Simulation summary

* hcp yttrium (space group P6_3/mmc): PBEsol mean atomic volume 31.3 A^3/atom [observed: volume 33.79 Å³/atom (diffraction)]
* Ga3NP2 (space group Imm2): PBEsol mean atomic volume 16.8 A^3/atom
* zircon-type YAsO4 (space group I41/amd): PET-OMAD-S (machine-learned potential) mean atomic volume 13.2 A^3/atom [observed: volume 12.40 Å³/atom (diffraction)]
* layered LiRhO2: PBE mean atomic volume 9.9 A^3/atom
* HfTi2N3 (space group P-3m1): r2SCAN mean atomic volume 10.2 A^3/atom
* KTaSe3 (space group Pm-3m): PET-MAD-S 1.6 (machine-learned potential) mean atomic volume 26.2 A^3/atom
* rhombohedral germanium telluride, -2% equibiaxial strain in (0001): rSCAN mean atomic volume 27.8 A^3/atom [observed: unstrained GeTe (Fm-3m): volume 26.81 Å³/atom (diffraction)]
* Cu (space group Fm-3m): PBE mean atomic volume 12.1 A^3/atom [observed: volume 11.60 Å³/atom (diffraction)]
* hexagonal close-packed lutetium: PBEsol mean atomic volume 27.5 A^3/atom [observed: volume 29.69 Å³/atom (diffraction)]
* Na3As-type sodium antimonide, +2% equibiaxial strain in (0001): rSCAN mean atomic volume 30.5 A^3/atom [observed: unstrained Na3Sb (P63/mmc): volume 29.48 Å³/atom (diffraction)]
* cadmium chloride (CdCl2) (space group Pnnm): PBEsol mean atomic volume 24.4 A^3/atom [observed: CdCl2 (R-3m): volume 24.94 Å³/atom (diffraction)]
* TaAlRu2 (space group P4/mmm): r2SCAN+rVV10 mean atomic volume 14.5 A^3/atom
* CuAl (space group Pm-3m): MS2 mean atomic volume 12.9 A^3/atom [observed: CuAl (C2/m): volume 14.03 Å³/atom (diffraction)]
* B2AsSb (space group R3m): rSCAN mean atomic volume 15.8 A^3/atom
* niobium iron antimonide half-Heusler: PBEsol mean atomic volume 17.0 A^3/atom
* zinc telluride (ZnTe), uniaxially strained by +3% along [111]: vdW-DF-C09 mean atomic volume 29.4 A^3/atom [observed: unstrained ZnTe (F-43m): volume 28.22 Å³/atom (diffraction)]